Calculated properties

lacunar spinel V4AlS8 in F-43m, #216 / GGA-PBEsol / spin magnetic moment of V 0.00 Bohr magnetons
vanadyl molybdate in P4/n, #85 / HSE06+D3 (remark: D3 may have made this false) / spin magnetic moment of V 0.66 Bohr magnetons; vs lab value: ordered moment = 0.41 μB (for V, 2 K, neutron powder diffraction)
C40 VSi2 in P6422 / vdW-DF3-opt2 / spin magnetic moment of V 0.00 Bohr magnetons
SnVRh2 in I4/mmm, #139 / BEEF-vdW / spin magnetic moment of V 1.35 Bohr magnetons
calcite-type vanadium(III) borate / revPBE+D3 / spin magnetic moment of V 1.59 Bohr magnetons
Pb2V3O18Se5 in Pnma, #62 / r2SCAN+rVV10 / spin magnetic moment of V 0.70 Bohr magnetons
Sr2V3O18Se5 in Pnma, #62 / r2SCAN+D3 / spin magnetic moment of V 0.70 Bohr magnetons
V4KO10 in Cmcm, #63 / DFT-LDA / spin magnetic moment of V 0.00 Bohr magnetons
VRu2Ge in Fm-3m, #225 / PBE0 / spin magnetic moment of V 1.09 Bohr magnetons
lacunar spinel V4GaS8 in F-43m, #216 / HSEsol / spin magnetic moment of V 1.59 Bohr magnetons; vs lab value: V4GaS8 (R3m): ordered moment = 0.3 μB (for V, the larger of two sites' moments, at 1.5 K, by neutron diffraction, on a powder)
α-VIr in Cmmm / r2SCAN+D4 / spin magnetic moment of V 0.00 Bohr magnetons
cubic V4GaSe8 / r²SCAN / spin magnetic moment of V 1.28 Bohr magnetons
Magnéli phase tetravanadium heptoxide, DFT+U geometry obtained with the r2SCAN functional / PBEsol with its own U and V / spin magnetic moment of V 1.49 Bohr magnetons
Heusler SnVNi2 in Fm-3m, #225 / DFT-LDA / spin magnetic moment of V 0.00 Bohr magnetons
cubic trivanadium silicide / revPBE+D3 / spin magnetic moment of V 0.00 Bohr magnetons
VLaI5O16 in P2_1/c, #14 / MS2 / spin magnetic moment of V 0.70 Bohr magnetons
VRu2Si in Fm-3m, #225 / HSE06+D3 / spin magnetic moment of V 1.02 Bohr magnetons
V5Ge3 in I4/mcm, #140 / r²SCAN / spin magnetic moment of V 1.10 Bohr magnetons
A15 V3Ge in Pm-3n / revPBE / spin magnetic moment of V 0.00 Bohr magnetons
V2NaO4 in C2/c, #15 / HSE / spin magnetic moment of V 1.15 Bohr magnetons
D022 VPt3 in I4/mmm / AM05 / spin magnetic moment of V 0.00 Bohr magnetons / spin magnetic moment of Pt 0.00 Bohr magnetons; vs lab value: VPt3 (phase not stated): ordered moment = 1 μB (for V, 1.7 K, atomically ordered)
D022 vanadium trialuminide / r2SCAN+D4 / spin magnetic moment of V 0.00 Bohr magnetons
V2CAs in P6_3/mmc, #194 / BLYP / spin magnetic moment of V 0.00 Bohr magnetons
A15 SnV3 / r2SCAN0 / spin magnetic moment of V 2.15 Bohr magnetons